Within LDA, the nickel germanide Ni2Ge (P63/mmc, #194) (at 5 GPa) is found to have a D(E) averaged from about 0.2 eV below to about 0.2 eV above EF of 0.571 states/eV per atom.

A two-dimensional (2D) nanosheet of SnGeBi4S8 was studied in optB88-vdW, where its calculated electronic band gap equals 0.00 eV.

Within PBEsol, rock-salt InN (Fm-3m, #225) (-0.75% uniaxial deformation along [001]) is found to have an atomic volume of 12.5 Å^3/atom. When unstrained InN (P63mc) is measured, the volume is 15.39 Å³/atom (diffraction).

Within SevenNet-l3i5 (machine-learned potential), LaRe2SiC (Cmcm, #63) (remark: without LO-TO splitting) is found to have a highest phonon wavenumber at q = 0 (without LO–TO splitting) of 767 1/cm.

4H-SiC (P63mc) (-1.6% uniaxial strain along [0001]) was studied in PBEsol, where its cell length a equals 3.085 angstrom, its lattice constant c equals 9.920 angstrom, its ρ equals 3.258 g/cc, its mean nearest-neighbour (NN) spacing equals 1.873 angstrom, its minimum first-shell distance around C equals 1.870 angstrom and its longest C bond length in the first coordination shell equals 1.883 angstrom. In experiments on unstrained SiC (4H, P63mc), a = 3.081, c = 10.085 Å and the density is 3.2 g/cm³.

Within PBE, the cesium rhenium chloride Cs2ReCl6 (Fm-3m, #225) is found to have a VRH shear modulus G of 4.92 GPa, a Hill-averaged Young's modulus of 12.59 GPa, an elastic stiffness c11 of 14.90 GPa, an elastic stiffness c12 of 6.75 GPa, an elastic stiffness c44 of 5.58 GPa and a largest on-site spin moment of 2.198 μ_B.

the Li-Ag-Bi compound LiAg2Bi (Fm-3m, #225) was studied in PBE+D3(BJ), where its mean Fermi speed equals 7.849 10⁵ m/s.

the niobium cobalt phosphide Nb4CoP (P4/mcc, #124) was studied in PBE, where its D(E) averaged from about 0.4 eV below to about 0.4 eV above EF equals 0.918 states/eV per atom.

the cesium calcium lead bromide Cs4CaPb3Br12 (Im-3m, #229) was studied in r2SCAN, where its electron effective mass m* equals 0.30 m_0.

Within MACE-MPA-0 (machine-learned potential), the Mo-Al compound Mo3Al5 (P4/mmm, #123) is found to have a lowest q = 0 optical phonon frequency ν_opt (minus sign if imaginary) of 65.46 1/cm.

Within SevenNet-l3i5 (machine-learned potential), Cs2HfBr3I3 (R3m, #160) is found to have an elastic stiffness c44 of 3.16 GPa, a Poisson's ratio (Voigt–Reuss–Hill average) of 0.310, a polycrystalline longitudinal sound velocity of 1.623 km s⁻¹, a polycrystalline transverse sound velocity of 0.851 km s⁻¹ and an elastic-constant Debye temperature TD of 80.35 K.

Within LDA, InSc4N5 (I4/m) (remark: doubtful: it includes the strain energy of another functional's geometry) is found to have a ΔEf of -1.83 eV per atom.

Within PBEsol, Al2NP (R3m, #160) (biaxially strained by +2.4% in the (0001) plane, cell otherwise fixed) (remark: without LO-TO splitting) is found to have a highest phonon wavenumber at q = 0 (without LO–TO splitting) of 623 1/cm.

Within PBE, the yttrium scandium indium nitride YSc2In2N5 (R3m, #160) (+0.75% uniaxial deformation along [11-20]) (remark: doubtful) is found to have an electron effective mass m* of 0.56 m_0.

the magnesium zinc sulfide MgZn4S5 (I-4m2, #119) was studied in PET-MAD-S 1.6 (machine-learned potential), where its elastic stiffness c44 equals 41.98 GPa, its Poisson's ratio (Voigt–Reuss–Hill average) equals 0.313, its polycrystalline longitudinal sound velocity equals 5.546 km s⁻¹, its polycrystalline transverse sound velocity equals 2.893 km s⁻¹ and its elastic-constant Debye temperature TD equals 354.1 K.

Within PBEsol, the indium gallium aluminum phosphide InGaAlP3 (Imm2, #44) (under biaxial strain of +2% in the (001) plane) is found to have a longest Ga bond length in the first coordination shell of 2.402 angstrom and a strain component in the direction normal to (001) of -2.088 %.

the La-Au compound LaAu (Cmcm, #63) was studied in WC, where its D(E) averaged from about 0.2 eV below to about 0.2 eV above EF equals 0.727 states/eV per atom and its mean Fermi speed equals 4.416 10⁵ m/s.

Within PBE, Al3P2Sb (P3m1) is found to have a lowest q = 0 optical phonon frequency ν_opt (minus sign if imaginary) of 61.87 1/cm.

the Mn-Ir-Ga compound MnIrGa2 (P4/mmm, #123) was studied in optB88-vdW, where its D(E) averaged from about 0.2 eV below to about 0.2 eV above EF equals 0.389 states/eV per atom, its mean Fermi speed equals 5.650 10⁵ m/s, its DOS spin polarization near EF equals -13.79 % and its largest on-site spin moment equals 2.347 μ_B.

TiGeSi2N4O2 (P1) (+1% uniaxial strain along [010]) was studied in HSEsol, where its calculated smallest direct gap equals 4.110 eV.

the barium lanthanum tantalum oxide Ba2LaTaO6 (R-3, #148) (under biaxial strain of +1.5% in the (0001) plane) was studied in PBE, where its electron effective mass m* equals 0.80 m_0.

Within PBEsol, YAuOS (P3m1, #156) (remark: without LO-TO splitting) is found to have a highest phonon wavenumber at q = 0 (without LO–TO splitting) of 487 1/cm.

Within PBEsol, the Fe-Ga-Bi compound Fe3GaBi (R-3m, #166) (under biaxial strain of +0.8% in the (0001) plane) is found to have a calculated electronic band gap of 0.00 eV.

Within rev-vdW-DF2, the manganese chloride MnCl2 (C2/m, #12) is found to have a ρ of 3.146 g/cc, a mean nearest-neighbour (NN) spacing of 2.522 angstrom, a cell length a of 6.307 angstrom, a lattice parameter b of 3.648 angstrom, a lattice constant c of 5.774 angstrom and an angle between the a and c axes of the conventional cell of 90.18 °. When MnCl2 (C19, R-3m) is measured, the density is 2.977 g/cm³.